Computed values

- rhombohedral Co2PtNi2(11-20) surface (space group R3m), film 7.7 angstroms in thickness: PBEsol near-Fermi-level density of states (DOS, window half-width ≈ 0.2 eV) 1.335 states/eV per atom, spin polarization P close to the Fermi level -70.92 %, maximum atom-resolved spin moment 1.953 μB
- kesterite-type copper zinc tin sulfide, indium on the zinc site (In_Zn), 1 of 4 replaced: PBEsol cell length a 5.426 Å, length of lattice vector c 10.85 Å, mean dopant–neighbour distance over the 4 closest atoms 2.483 Å, ΔV/V (per-atom volumes) 2.657 %
- rhombohedral ordered Cs0.5Na0.5Cl (space group R-3m): HSE06@PBE theoretical band gap 5.85 eV
- Hf5CN4 (space group I4/m): PET-OMAD-S (machine-learned potential) enthalpy of formation -1.80 eV/atom
- tetragonal Al16As4PN11 (space group I-42m): PBEsol (remark: doubtful) maximum atom-resolved spin moment 0.043 μB
- argutite (germania), neutral hydrogen at an interstitial site (H_i), 24 atoms/cell: PBEsol maximum atomic displacement in the host lattice 0.260 Å
- trigonal Sn2SbGaTe5 (space group P3m1): rVV10 volumetric mass density 6.090 g cm⁻³, avg. NN distance rNN 3.064 Å, cell length a 4.392 Å, length of lattice vector c 17.41 Å, average distance from Sn to its 6 nearest neighbors 3.179 Å
- rhombohedral MgPb(11-20) surface (space group R-3m), film 8.9 angstroms in thickness: LDA density of states at the Fermi level 0.533 states/eV per atom
- tetragonal ordered Sc0.5Ga0.5N (space group P4/mmm): PBE highest phonon frequency at q = 0 for the cell used in the calculation 604.0 cm-1
- cubic ordered Ga0.25Al0.75N (space group P-43m), oxygen on the nitrogen site (O_N), 1 of 16 replaced: PBE+D3(BJ) (remark: doubtful) M_tot per cell 0.091 μB, maximum atom-resolved spin moment 0.010 μB
- tetragonal Ga2BiSe4 (space group P4/nnc), neutral interstitial gallium (Ga_i), 28-atom host supercell, chemical potentials taken from the elemental phases: PBEsol formation enthalpy 0.83 eV
- Na2Li2AgCl3Br2 (space group Imm2): PBEsol average distance from Li to its 6 nearest neighbors 2.723 Å
- monoclinic Bi2InSb3Te9 (space group Cm), isolated sheet, thickness of 2 layers: PET-OMAD-S+D3(BJ) (machine-learned potential) cleaving energy 0.77 J m-2
- MgZnO2 (space group P3m1): r2SCAN theoretical lowest direct bandgap 2.291 eV; vs measured: MgZnO2 (alloy, P63mc): band gap = 4.5 eV (film)
- trigonal VMo3N4 (space group P-3m1): vdW-DF near-Fermi-level density of states (DOS, window half-width ≈ 0.4 eV) 0.422 states/eV per atom
- wurtzite CdTe (space group P63mc), (10-10) surface, 4.0 Å film: PET-MAD-S 1.6 (machine-learned potential) surface energy per unit area 0.22 J m-2
- In3GaP4 (space group Amm2): PBE0@PBE theoretical largest Eg near the Fermi energy 1.956 eV, theoretical highest occupied to lowest unoccupied eigenvalue gap 1.956 eV; vs measured: In0.75Ga0.25P (P63mc): band gap = 1.6 eV (nanostructure, 10 K, photoluminescence assigned to band-to-band emission)
- LaPd2As2 (space group I4/mmm), (100) surface, 4.3 Å film: PBE surface energy per unit area 0.84 J m-2
- CdInAlS4 (space group R3m), sheet, 2 layers: PBE+D3(BJ) avg. NN distance rNN 2.376 Å, geometric thickness (center to center of the outermost atoms) 21.98 Å, average spacing between neighboring layers 12.47 Å
- rhombohedral Mg2TiSnO6 (space group R3): PBE (remark: doubtful: it includes the strain energy of another functional's geometry) enthalpy of formation -2.51 eV/atom
- tetragonal nickel cobalt sulfide (space group I4_1/amd), magnesium on the cobalt site (Mg_Co), 1 of 8 replaced: RPBE near-Fermi-level density of states (DOS, window half-width ≈ 0.4 eV) 0.663 states/eV per atom
- tetragonal ordered ZnS0.5Se0.5 (space group P-4m2), neutral vacancy on the zinc sublattice (V_Zn), 32-atom host supercell, chemical potentials taken from the elemental phases: MACE-MPA-0+D3(BJ) (machine-learned potential) formation enthalpy 2.83 eV
- monoclinic BiSb3Te6 (space group Cm), neutral vacancy on the antimony sublattice (V_Sb) (site 1 of 3), 30 atoms/cell: PBE+D3(BJ) (remark: doubtful) M_tot per cell 0.355 μB, maximum atom-resolved spin moment 0.025 μB
- orthorhombic MgGeO2(001) surface (space group Pnma), film 15.1 angstroms in thickness: SCAN EA 3.68 eV
- triclinic Pb7S5Te2 (space group P-1), neutral vacancy on the lead sublattice (V_Pb) (next to 6 S), 28 atoms/cell: PBEsol average outward displacement of the defect's nearest neighbors 0.137 Å, maximum atomic displacement in the host lattice 0.171 Å
- trigonal ordered GaP0.5Sb0.5 (space group P3m1): PBEsol near-Fermi-level density of states (DOS, window half-width ≈ 0.2 eV) 0.056 states/eV per atom
- orthorhombic IrNiGeSi(010) surface (space group Pmc2_1), film 17.8 angstroms in thickness: rev-vdW-DF2 (remark: doubtful: it includes the strain energy of another functional's geometry) surface energy per unit area 2.67 J m-2
- rhombohedral gallium(III) phosphide(0001) surface (space group R-3m), film 6.3 angstroms in thickness: LDA valence band maximum below the vacuum level 4.82 eV; vs measured: GaP (F-43m): ionisation energy = 6 eV (approximate)
- Mo2SeTe3 (space group P3m1), Cl substituting for Se (site 2 of 2), 12.5% Cl: rVV10 (remark: doubtful) M_tot per cell 0.246 μB, maximum atom-resolved spin moment 0.079 μB
- tetragonal Cu3AsSe4 (space group I-42m), zinc on the copper site (Zn_Cu) (site 2 of 2), x_Zn = 8.33%: PBE cell length a 5.663 Å, length of lattice vector c 11.23 Å, mean dopant–neighbour distance over the 4 closest atoms 2.504 Å, ΔV/V (per-atom volumes) 1.211 %
- AlSi5Ge6 (space group Cm), far pair: LDA energy change ΔE on forming the pair from isolated defects 0.223 eV
- rhombohedral ordered In0.5Ga0.5As0.75Sb0.25 (space group R3m), mercury on the gallium site (Hg_Ga) (site 2 of 2), 1 of 8 replaced: PBEsol cell length a 4.228 Å, length of lattice vector c 42.13 Å, mean dopant–neighbour distance over the 4 closest atoms 2.611 Å, ΔV/V (per-atom volumes) 0.719 %